1. CdZn2S2Te (P3m1): SG4 (remark: doubtful: it includes the strain energy of another functional's geometry) formation enthalpy -0.5 eV per atom
2. Hf3Zn3N (Fd-3m, cubic), boron dopant on a nitrogen site, 1 of 4 replaced: N12 average DOS within approximately ±0.4 eV of the Fermi level 0.577 states/eV per atom
3. ZrTi4Mn (C2/m, monoclinic): PBEsol average DOS within approximately ±0.2 eV of the Fermi level 0.899 states/eV per atom
4. SrPdGa2 (R-3m, rhombohedral): r2SCAN average DOS within approximately ±0.2 eV of the Fermi level 0.752 states/eV per atom, Fermi-surface average of v_F 4.799 10⁵ m/s
5. Zn3Mo2O9 (P2_1/m, monoclinic), arsenic dopant on an oxygen site (site 7 of 7), 1 of 18 replaced: HSE06 calculated maximum bandgap in the neighbourhood of the Fermi energy 1.577 eV, calculated ε(lowest unoccupied) − ε(highest occupied) 1.577 eV, net spin magnetisation per cell 1 Bohr magnetons, largest local spin magnetic moment μ_spin 0.389 Bohr magnetons
6. Ag2InBSe4 (I-4, tetragonal), thallium dopant on an indium site, 1 of 4 replaced: PBEsol energy of substitution 0.9 eV
7. MoVSe2Te2 (P3m1): HSE06 average DOS within approximately ±0.4 eV of the Fermi level 0.092 states/eV per atom, spin polarization near the Fermi level 72.01 %, largest local spin magnetic moment μ_spin 1.310 Bohr magnetons
8. WTi2SiC4 (P3m1, trigonal), (11-20)-oriented surface, thickness t = 4.8 Å: LDA E_vac − E_VBM 4.2 eV
9. Sc2Rh5AlB2 (P4/mbm, tetragonal), neutral missing scandium atom, 40-atom host supercell, chemical potentials taken from the elemental phases: LAK (remark: doubtful: it includes the strain energy of another functional's geometry) energy of formation 3.2 eV
10. MnGeN2 (Pna21), Sb substituting for Ge, 1 in 8: r2SCAN calculated maximum bandgap in the neighbourhood of the Fermi energy 0.581 eV, calculated ε(lowest unoccupied) − ε(highest occupied) 0.043 eV; vs experiment: undoped MnGeN2 (Pna21): band gap = 2.5 eV (powder, diffuse reflectance)
11. ZrPtGe (Pnma, orthorhombic): PBEsol formation enthalpy -1.1 eV per atom
12. Zn5SSe3Te (R3m, rhombohedral), (11-20)-oriented surface, thickness t = 8.0 Å: HSE12 calculated lowest direct band-gap energy E_dir 3.023 eV
13. Ta3NbC (C2/m, monoclinic): HSE12s average DOS within approximately ±0.2 eV of the Fermi level 0.558 states/eV per atom
14. CaTiIr2Ge (I-4m2, tetragonal), (100)-oriented surface, thickness t = 8.1 Å: HSE06 average DOS within approximately ±0.2 eV of the Fermi level 0.513 states/eV per atom
15. HfNbPd (P4/nmm, tetragonal), (100)-oriented surface, thickness t = 5.1 Å: r2SCAN average DOS within approximately ±0.2 eV of the Fermi level 1.007 states/eV per atom
16. Ca2CrNbO6 (P2_1/c, monoclinic), (010)-oriented surface, thickness t = 11.0 Å: r2SCAN (remark: not the ground state) largest local spin magnetic moment μ_spin 2.493 Bohr magnetons